Simulation summary

* TiZrHfSe$_{6}$ (Cm, No. 8), uniaxial strain ε = -1% along [100]: HSE06+D3 V/N 24.4 Å^3/atom
* cuprous aluminum tetrabromide (I$\bar{4}$, No. 82): PBEsol V/N 28.8 Å^3/atom [experiment: CuAlBr4 (P-42c): volume 29.04 Å³/atom (293 K, diffraction)]
* L1₂-ordered AgPt$_{3}$, uniaxial strain ε = +0.75% along [111]: PET-MAD-S 1.6 (machine-learned potential) V/N 15.7 Å^3/atom [experiment: unstrained AgPt3 (Pm-3m): volume 14.83 Å³/atom (diffraction)]
* Pt2CoNiAl4 (P4mm): PET-OMat-S (machine-learned potential) V/N 13.3 Å^3/atom
* Ga$_{7}$AgEu$_{2}$ (P$\bar{4}$m2, No. 115): PBE+U V/N 21.4 Å^3/atom
* Sn$_{6}$AuAg$_{2}$Ni$_{3}$Pd$_{3}$ (R3, No. 146): r2SCAN+rVV10 V/N 17.8 Å^3/atom
* Al$_{7}$P$_{6}$Sb (Cm, No. 8): PBEsol V/N 21.5 Å^3/atom
* LaLiTe$_{2}$ (R$\bar{3}$m, No. 166): PBEsol V/N 30.3 Å^3/atom
* Hf$_{3}$Br$_{2}$Cl$_{4}$ (P3m1, No. 156): rev-vdW-DF2 V/N 22.1 Å^3/atom
* NbZr3SnO10 (R3m): MACE-MPA-0 (machine-learned potential) V/N 11.6 Å^3/atom
* Al$_{4}$BP$_{5}$ (I$\bar{4}$m2, No. 119): r²SCAN V/N 18.6 Å^3/atom
* ScPt2Pb (Cmcm): HSE06 V/N 19.5 Å^3/atom
* tin(II) oxide (P$\bar{6}$2m, No. 189): r²SCAN V/N 16.7 Å^3/atom [experiment: SnO (P4/nmm): volume 17.46 Å³/atom (diffraction)]
* Ru$_{3}$Ge (P6$_{3}$/mmc, No. 194): r²SCAN V/N 13.7 Å^3/atom
* C$_{8}$H$_{7}$ClO$_{2}$Ru (P$\bar{1}$, No. 2), under 4 GPa: r2SCAN+D3(BJ) V/N 9.4 Å^3/atom
* ruthenium monoboride (P$\bar{6}$m2, No. 187), uniaxial strain ε = -0.8% along [11$\bar{2}$0]: PET-OMAD-S (machine-learned potential) V/N 9.9 Å^3/atom